Computed values

When tetragonal Mn4Ni5 (I4/mmm) (-1.5% (001) biaxial strain) is calculated with DFT-r2SCAN (remark: not the ground state; doubtful), the mean atomic volume is 12.1 A^3/atom.
When tetragonal Ni2AuZn (P4/mmm) (at 5 GPa) is calculated with DFT (LDA), the mean atomic volume is 12.0 A^3/atom.
When Pd8Mn (I4/mmm) is calculated with HSE03, the mean atomic volume is 15.0 A^3/atom.
When monoclinic Ba2LaNbO6 (C2/m) (uniaxially strained by +1.5% along [010]) is calculated with PET-MAD-S 1.6 (machine-learned potential), the mean atomic volume is 16.3 A^3/atom. When unstrained Ba2LaNbO6 (C2/m) is measured, the volume is 15.61 Å³/atom (300 K, diffraction).
When tetragonal YGaSnSi (P4/mmm) (+3% (110) biaxial strain) is calculated with DFT-HSE06, the mean atomic volume is 22.1 A^3/atom.
When tetragonal AuAlTi2O6 (P4/mmm) (at 12 GPa) is calculated with HSEsol, the mean atomic volume is 10.1 A^3/atom.
When IrMoO5 (Amm2) (at 2 GPa) is calculated with DFT-PBEsol, the mean atomic volume is 12.8 A^3/atom.
When tetragonal ZnY2Pd3 (P4/mmm) is calculated with PET-OMat-S (machine-learned potential), the mean atomic volume is 19.3 A^3/atom.
When TiNb3S4Se4 (P3m1) (at 1.5 GPa) is calculated with r²SCAN+D3(BJ), the mean atomic volume is 20.3 A^3/atom.
We ran SCAN+rVV10 on 1T-VSeS (P3m1) and found that its mean atomic volume is 18.4 A^3/atom.
When tetragonal PdSn3P4 (I-42m) is calculated with SevenNet-l3i5 (machine-learned potential), the mean atomic volume is 24.9 A^3/atom.
When monoclinic Pb3SnSeSTe2 (Pm) (ordered, space group Pm, 40% unlike pairs) is calculated with SevenNet-0 (machine-learned potential), the mean atomic volume is 31.4 A^3/atom.
We ran DFT-r2SCAN on monoclinic Sn4Ge2Se3Te3 (P2/m) and found that its mean atomic volume is 27.8 A^3/atom.
We ran PET-MAD-S 1.6+D3(BJ) (machine-learned potential) on cubic neon (Ne) (Fm-3m) and found that its mean atomic volume is 16.9 A^3/atom.
We ran AM05 on CV2 (P-3m1) and found that its mean atomic volume is 10.6 A^3/atom. In experiments on CV2 (Pbcn), the volume is 10.99 Å³/atom (diffraction).
We ran PET-OMat-S (machine-learned potential) on tetragonal TiMoN (I41md) (uniaxially strained by -1% along [110]) and found that its mean atomic volume is 12.4 A^3/atom.